Crystal	Space group	Case	Functional	Remark	Result	observed
Mo3WNb3	R3m, #160	-	r2SCAN	-	density of states within about 0.2 eV of the Fermi energy 0.760 states/eV per atom	-
Ga2AgLi	P2/m, #10	-	PBEsol	-	calculated band gap 0.00 eV	-
Al7Pt4Ir	P2/m, #10	-	PBE	-	density of states within about 0.4 eV of the Fermi energy 0.320 states/eV per atom	-
GeSi5	I-4m2, #119	at 4 GPa	PBEsol	without LO-TO splitting	top zone-centre optical mode 518 cm⁻¹	-
ordered Ge0.125Si0.875C	P3m1, #156	-1.5% uniaxial strain along [0001]	PBE	-	a 3.118 Å; c 20.09 Å; theoretical density 3.587 g/cm3; ⟨dNN⟩ 1.885 Å; shortest C nearest-neighbour distance 1.864 Å; maximum distance from C to its first-shell neighbors 1.984 Å	-
AsSbSeTe2	-	2D sheet	PBEsol	without LO-TO splitting	top zone-centre optical mode 202 cm⁻¹	-
BiAlSr2O6	Fm-3m, #225	at 6 GPa	HSE06@PBE	-	calculated band gap 2.32 eV	-
NiCoTaSi2	I-4m2, #119	on the lattice of HfCoNiSi2	PBEsol	-	⟨dNN⟩ 2.357 Å; mean bond length between the Ta site and its 16 nearest neighbours 2.940 Å	-
ordered Al0.5Ga1.5O3	R3, #146	-	r2SCAN	-	calculated band gap 3.74 eV	Al0.5Ga1.5O3 (alloy, monoclinic beta, C2/m): band gap 5.15 eV (film, XPS energy loss onset)
Zr5AsPTe4	R3m, #160	-	PBE+D3(BJ)	-	E_form -1.12 eV atom⁻¹	-
Ti4HfC2N3	R3m, #160	-	PBEsol	-	volume per atom 10.0 Å3/atom	-
ordered Hf0.5Ti0.5S2	I4_1/amd, #141	-	WC	-	calculated band gap 1.09 eV	-
BaSnN2C2S2Cl2	Pm	-0.8% biaxial strain in the (001) plane	PBE	-	average electron effective mass 0.87 m_0	-
W3SnS5Se3	P3m1	-1.5% uniaxial strain along [11-20]	GFN1-xTB (tight binding)	doubtful: it relaxed to a cell whose proportions differ from the given one's by over 8%	volume per atom 17.7 Å3/atom	-
Nb3N5	Cmcm, #63	+2.4% uniaxial strain along [100]	PBE	-	hole eff. mass (directional harmonic avg.) 0.617 m_0; E_strain 4.892 meV/atom; axial stress under uniaxial loading (tensile positive) 5.218 GPa	-
monoclinic NaOH	-	+2% biaxial strain in the (001) plane, other dimensions held	r2SCAN	-	minimum optical phonon frequency ω_min at the Γ point (imaginary modes negative) -248.3 cm⁻¹; average high-frequency dielectric constant 2.227; long-wavelength index of refraction (isotropic average) 1.492	unstrained NaOH (orthorhombic, Cmcm): refractive index 1.472 (at 589 nm, greatest principal value)
ordered W0.5Mo0.5Te2	P-6m2, #187	+1.5% biaxial strain in the (0001) plane, other dimensions held	rev-vdW-DF2	without LO-TO splitting	top zone-centre optical mode 279 cm⁻¹	-
WC2SiO8	Pm	-	PET-OMat-S (machine-learned potential)	-	volume per atom 12.0 Å3/atom	-
CrN	Fm-3m, #225	on the lattice of NbN	PBEsol	-	⟨dNN⟩ 2.186 Å; mean bond length between the Cr site and its 6 nearest neighbours 2.186 Å	-
ordered In0.5Ga0.5Sb	Cm, #8	P1 order	r2SCAN	-	volume per atom 31.9 Å3/atom	-
WNiPb2O6	Fm-3m, #225	-2% uniaxial strain along [001]	MACE-MPA-0 (machine-learned potential)	-	volume per atom 13.0 Å3/atom	-
ordered Hf0.5Zr0.5SiO4	I-4m2, #119	+3% biaxial strain in the (001) plane	MACE-MPA-0 (machine-learned potential)	-	volume per atom 11.7 Å3/atom	-
ordered Cd0.25Zn0.75S0.5Se0.5	P3m1, #156	-3.6% biaxial strain in the (0001) plane	LDA	doubtful: the gap is so narrow that the bands may be inverted	hole eff. mass (directional harmonic avg.) 0.215 m_0	-
Sn2Pd2TaSc	R3m, #160	-	PBE	-	volume per atom 20.9 Å3/atom	-
ScSbSeSTe	-	sheet, -1% biaxial strain in its plane	LDA	doubtful	ionisation energy 6.26 eV	-
Cs2AgSbCl6 double perovskite	Fm-3m	+5.4% shear strain between [110] and [001]	PBE	-	calculated minimum direct band gap 2.262 eV	-
HgO	P3_221, #154	-	PBE+D3(BJ)	-	volume per atom 16.9 Å3/atom	HgO (Imm2): volume 16.13 Å³/atom (diffraction)
ordered In0.2Al0.8P0.6As0.4	R3m, #160	+2.4% biaxial strain in the (0001) plane	LDA	-	calculated minimum direct band gap 1.426 eV	-
ZnMg5O6	C2/m, #12	-2.4% uniaxial strain along [100]	CHGNet 0.3.0 (machine-learned potential)	-	volume per atom 9.6 Å3/atom	-
BiCuLi2	Fm-3m, #225	at 16 GPa	PBEsol	-	minimum optical phonon frequency ω_min at the Γ point (imaginary modes negative) 113.8 cm⁻¹	-
VGaPb2O6	P4/mmm, #123	-	PBEsol	doubtful	density of states within about 0.2 eV of the Fermi energy 0.051 states/eV per atom	-
Al6WNb	P4/mmm, #123	-	r2SCAN	-	volume per atom 15.3 Å3/atom	-